At the Stillinger-Weber (force field) level, trigonal Zn6S5Se (space group P3m1) shows a V/N of 20 Å³/atom.
At the PET-OMat-S (machine-learned potential) level, tetragonal Be12Co (space group I4/mmm) (-0.5% equibiaxial strain in (001)) shows a V/N of 8 Å³/atom.
According to SCAN, CsCl-type MgAu has a V/N of 17 Å³/atom. Experiment gives it a volume of 17.31 Å³/atom (diffraction).
According to PBE+D3, gray selenium (Se) (at 4 gigapascals) has a V/N of 23 Å³/atom. In experiments on Se (P3121) at ambient pressure, the volume is 26.10 Å³/atom (diffraction).
At the PET-OMAD-S (machine-learned potential) level, rock salt LaS (space group Fm-3m) (at 0.5 gigapascals) shows a V/N of 25 Å³/atom. As measured, LaS (Fm-3m) at ambient pressure has a volume of 25.08 Å³/atom (diffraction).
At the PET-OMAD-S (machine-learned potential) level, Ta3Al5 (space group Pmmm) shows a V/N of 16 Å³/atom.
According to LDA, tetragonal ZrSnSe4 (space group P-4m2) (at 2 gigapascals) has a V/N of 23 Å³/atom.
At the PBE level, trigonal NbMoCN (space group P3m1) (+1.2% equibiaxial strain in (0001)) shows a V/N of 11 Å³/atom.